With PET-MAD-S 1.6 (machine-learned potential), we obtain for Ge2SSe3 [P-1] (remark: doubtful: it includes the strain energy of another functional's geometry) a heat of formation of -0.18 eV/atom.

With PBEsol, we obtain for CSe2Ti6 [C2/m] a heat of formation of -0.87 eV/atom.

Calculations on Al3GdPd2 [P6/mmm] with PBEsol yield a near-Fermi-level density of states (DOS, window half-width ≈ 0.2 eV) of 0.467 states/eV per atom, a spin polarisation in the vicinity of the Fermi level of -9.18 % and a highest spin magnetic moment among all atomic sites of 7.017 μB.

Calculations on Mg2Y3 [P4/mmm] with HSE06 yield a near-Fermi-level density of states (DOS, window half-width ≈ 0.2 eV) of 0.809 states/eV per atom.

With PBEsol, we obtain for tetramanganese nitride (Mn4N) [Pm-3m] (+0.8% uniaxial strain along [111]) (remark: doubtful) a near-Fermi-level density of states (DOS, window half-width ≈ 0.2 eV) of 0.968 states/eV per atom, a spin polarisation in the vicinity of the Fermi level of 59.03 %, a highest spin magnetic moment among all atomic sites of 3.065 μB, an energy relative to the unstrained structure of 0.703 meV atom⁻¹ and a uniaxial stress (tension positive) of 2.785 GPa. In experiments on unstrained Mn4N (Pm-3m), the ordered moment is 3.8 μB (for Mn, 1a site).

With PBEsol, we obtain for Kr [Fm-3m] (remark: doubtful) a hole conductivity effective mass (directional harmonic mean) of 2.847 m0.

Calculations on Rb2S4SrZn2 [C2/m] with PBEsol yield an atomic volume of 25.7 Å3/atom.

With HISS, we obtain for Ba2MnP2O8 [C2/m] (+1.6% biaxial strain in the (001) plane) an atomic volume of 16.7 Å3/atom. Measurements on unstrained Ba2MnP2O8 (P21/c) find a volume of 14.89 Å³/atom (diffraction).

Calculations on Ti3GaN2 [P63/mmc] with PBEsol yield an atomic volume of 11.5 Å3/atom.

Calculations on AsNiTi2 [P21/m] with MACE-MPA-0 (machine-learned potential) yield a lowest zone-center optical phonon frequency (negative if imaginary) of 96.29 1/cm.

Calculations on CaPdCu [Imma] with PBEsol yield a B_0 of 94 GPa.

Calculations on Cd2Zn2Se3Te [C2] (+0.5% biaxial strain in the (001) plane) with r2SCAN yield an electron effective mass m* of 0.10 m0.